DFT results

Crystal & Space group & Case & Method & Calculated band gap E_g [eV] & measured \\
\hline
AlN & F-43m, cubic & uniaxially strained by +0.75% along [111] & r2SCAN & 3.90 & unstrained AlN (zincblende, F-43m): band gap = 5.4 eV (0 K) \\
Ti2LaNaO6 & Cmmm, orthorhombic & fixed NaLaHf2O6 cell & HSEsol & 2.75 & - \\
SiGe & Cm, monoclinic & - & HSE06@PBE & 1.04 & Si0.5Ge0.5 (alloy, amorphous): optical gap = 1.45 eV (film, hydrogenated a-Si,Ge:H, about 50 at.% Ge, glow discharge, Tauc plot) \\
WTaSTe3 & P3m1 & - & vdW-DF-C09 & 0.00 & - \\
Rh2LiAs & Fm-3m, cubic & P = 12 GPa & r2SCAN & 0.00 & - \\
V2O5 & Pbam, orthorhombic & - & PBEsol & 1.16 & V2O5 (phase not stated): optical gap = 2.2 eV (undoped) \\
MgZnO2 & Cm & - & PBE+D2 & 2.06 & Mg0.5Zn0.5O (alloy): band gap = 4.5 eV (film) \\
GaAuH4 & Cmmm, orthorhombic & fixed AuInH4 cell & revPBE & 0.89 & - \\
GaInS2 & - & sheet & PBEsol & 2.05 & - \\
SnZnO2 & Pm, monoclinic & - & PBE+rVV10L & 1.00 & - \\
Pb2NCl & P-4m2, tetragonal & - & HSE06 & 0.00 & - \\
Sc3GaN4 & P4/mmm & - & GW (G0W0@PBE) & 1.20 & - \\
Sn2Au2Ag3Pd & Pm, monoclinic & ε_biax = +0.5% in the (010) plane & LDA & 0.00 & - \\
Cu2HfZr & Pmma, orthorhombic & P = 16 GPa & PBEsol & 0.00 & - \\
Nb3TaO8 & P2/m, monoclinic & - & PBEsol & 0.00 & - \\
W2Li2O7 & P-1, triclinic & ε_biax = -2% in the (001) plane & PBEsol & 3.55 & unstrained W2Li2O7 (P-1): band gap = 4.03 eV (powder, UV-Vis diffuse reflectance) \\
Zr4Hf2CB5 & P3m1, trigonal & uniaxially strained by -1% along [0001] & PBEsol & 0.00 & - \\
K2ClBr & R-3m, rhombohedral & - & LDA & 4.51 & - \\
KNa7B4O10 & P1 & - & PBE & 3.65 & - \\
Hg5S2Se2Te & I-4m2, tetragonal & ordering with Imm2 symmetry, 57% of pairs unlike & TPSS & 0.00 & - \\
MoTiTe4 & C2/m, monoclinic & uniaxially strained by -1% along [010] & LDA & 0.00 & - \\
InBGaAl2P5 & R3m, rhombohedral & - & HSEsol & 0.88 & - \\
2H-SiC & P63mc, hexagonal & +1.5% (0001) biaxial strain, out-of-plane dimension fixed & LAK & 3.30 & unstrained SiC (2H, P63mc): band gap = 3.33 eV (indirect, exciton gap) \\
CdSnO2 & P4mm, tetragonal & - & HSE06@PBE & 1.13 & - \\